Computed values

[G0W0 with spin-orbit coupling] PbICl (lead chloroiodide) (P4/nmm): calculated energy gap = 3.32 eV
[HSE06] K2NiF4-type Ca2GeO4 (I4/mmm): calculated energy gap = 5.09 eV
[an optimally tuned hybrid with spin-orbit coupling] CuSiPS (Pca2_1): calculated energy gap = 1.88 eV
[HSE06] HgGaF4 (P-1): calculated energy gap = 3.56 eV
[r2SCAN] scheelite-type lutetium vanadate (I4_1/a): calculated energy gap = 2.94 eV; vs expt.: LuVO4 (I41/amd): band gap 3.87 eV (luminescence excitation spectra)
[HSE06] LiCu5Be(BF4)F12 (P-1): calculated energy gap = 4.55 eV
[DD-r2SCANH with spin-orbit coupling] Cs2O2 (caesium peroxide) (Immm): calculated energy gap = 4.79 eV
[HSE06] NbNS (P2_1/m): calculated energy gap = 1.08 eV
[HSE06] cesium indium oxide (CsInO) (R3m): calculated energy gap = 1.43 eV
[HSE06] Cs2TeSe2 (Imm2): calculated energy gap = 1.42 eV
[r2SCAN] Sb2O3 (antimony sesquioxide) (Pccn): calculated energy gap = 2.66 eV; vs expt.: optical gap 3.32 eV (taking the transition as direct, at an unstated temperature, by diffuse reflectance, on a powder)
[HSE06] Ge5Te3Br4 (Imm2): calculated energy gap = 1.35 eV
[an optimally tuned hybrid with spin-orbit coupling] Cd2BeSi2O7 (P-42_1m): calculated energy gap = 5.62 eV
[r2SCAN] intermetallic LiBaSn3 (R-3m): calculated energy gap = 0.00 eV
[r2SCAN] thorium cobalt silicide (ThCoSi3) (I4mm): calculated energy gap = 0.00 eV
[r2SCAN+rVV10] PbTe (lead monotelluride) (P6_3/mmc): calculated energy gap = 0.70 eV; vs expt.: PbTe (phase not stated): band gap 0.3 eV (300 K, direct, at L point)